Formula & Symmetry & Case & Functional & Remark & Result & experiment \\
\hline
goethite (HFeO2) & Pnma & +3% biaxial strain in the (010) plane & GGA-PBE & doubtful & hole eff. mass (directional harmonic avg.) 1.639 m_0 & - \\
CaZrO3 & R-3 & - & rigid-ion Morse (force field) & without LO-TO splitting & highest optical phonon frequency at Γ 760 cm⁻¹ & - \\
Al2GaIn3Sb6 & #156 & - & GGA-PBEsol & - & mean atomic volume 31.8 Å³/atom & - \\
MnKCO3F & #187 & - & r²SCAN & not the ground state & ρ 3.153 g/cm^3; mean distance to the closest neighbouring atom 1.714 Å; lattice constant a 4.999 Å; cell length c 4.211 Å; mean distance between the manganese site and the 2 closest atoms 2.106 Å & - \\
galena (lead monosulfide) & #225 & (001) plane strained biaxially by +0.5% & GGA-PBE & - & mean atomic volume 27.4 Å³/atom & unstrained PbS (Fm-3m): volume = 25.98 Å³/atom (200 K, diffraction) \\
ordered W0.5Mo0.5O3 & #85 & +1.5% biaxial (001) strain at constant perpendicular cell length & GGA-PBE & - & E_strained − E_unstrained 1.710 meV/atom; mean in-plane stress σ_∥ (positive = tensile) 2.517 GPa & - \\
L10 NiFe & P4/mmm & -1.5% uniaxial strain along [001] & LAK & - & magnetization M 1.81 μ_B/atom & unstrained NiFe (alloy, Fm-3m): saturation moment per atom = 1.64 μB (magnetic induction) \\
WMoSSe3 & P3m1 & +2% biaxial strain in the (0001) plane, other dimensions held & PBE0@PBE & - & calculated E_g 1.84 eV & - \\
Heusler Co2MnGe & - & - & GGA-PBEsol & - & ΔH_f -0.28 eV per atom & formation enthalpy = -127 kJ/mol, or -0.328 eV per atom (give or take 0.031, at 298 K, by direct synthesis calorimetry) \\
SrSnHfZrO6 & R3m & -1.5% biaxial strain in the (0001) plane & GGA-PBE & - & calculated E_g (direct) 3.505 eV & - \\
Cd2MgS3 & I-4m2 & - & PET-OMat-S+D3(BJ) (machine-learned potential) & - & mean atomic volume 24.2 Å³/atom & - \\
TaLaPb2O6 & #12 & - & GGA-PBE & - & hole eff. mass (directional harmonic avg.) 0.833 m_0 & - \\
CsCl-type PdHf & - & - & GGA-PBEsol & - & density of states within about 0.2 eV of the Fermi energy 0.904 states/eV per atom; average band velocity magnitude at E_F 5.586 10⁵ m/s & - \\
SnZrBa2O6 & #225 & - & HSEsol & - & calculated E_g (direct) 5.359 eV & BaZr0.5Sn0.5O3 (alloy, Pm-3m): band gap = 4.2 eV (UV-vis diffuse reflectance at room temperature) \\
hafnium(IV) silicate & #216 & - & GGA-PBE & without LO-TO splitting & highest optical phonon frequency at Γ 1055 cm⁻¹ & HfSiO4 (I41/amd): highest zone-centre phonon = 1022 cm⁻¹ (powder, Raman spectroscopy) \\
IrTi5Hf2Si8 & #6 & - & PET-OMat-S (machine-learned potential) & - & Hill shear modulus 79.79 GPa; modulus of elasticity (Hill average) 203.8 GPa; Voigt-Reuss-Hill Poisson ratio ν_VRH 0.277; aggregate compressional wave velocity V_P 6.142 km s⁻¹; shear sound speed (polycrystalline) 3.410 km s⁻¹; elastic-constant Debye temperature T_D 455.3 K & - \\
GaScY2N4 & #160 & - & GGA-PBEsol & - & hole eff. mass (directional harmonic avg.) 0.580 m_0 & - \\
Ti2LaLiO6 & #121 & - & r²SCAN & - & lattice constant a 5.393 Å; cell length c 7.774 Å; ρ 4.958 g/cm^3; mean distance to the closest neighbouring atom 2.048 Å; shortest La–neighbor distance in the first coordination shell 2.482 Å; longest La–X distance (X = first-shell neighbor) 2.697 Å & - \\
PdV4As & #124 & - & GGA-PBE & - & ΔH_f -0.06 eV per atom & - \\
RuNi & #123 & - & GGA-PBEsol & - & ρ 11.13 g/cm^3; mean distance to the closest neighbouring atom 2.564 Å; lattice constant a 2.564 Å; cell length c 3.626 Å; mean distance between the nickel site and the 12 closest atoms 2.564 Å & - \\
FeAlSr2O6 & #123 & - & HSEsol & - & maximum site-projected spin moment 2.946 Bohr magnetons & - \\
ZrTi2MoSi8 & C222 & - & rev-vdW-DF2 & - & calculated E_g 0.00 eV & - \\
PtMo3 & #221 & - & GGA-PBE & - & mean atomic volume 15.7 Å³/atom & PtMo3 (Pm-3n): volume = 15.50 Å³/atom (diffraction) \\
TiSnBa2O6 & #225 & - & GGA-PBEsol & - & calculated E_g (direct) 2.737 eV & - \\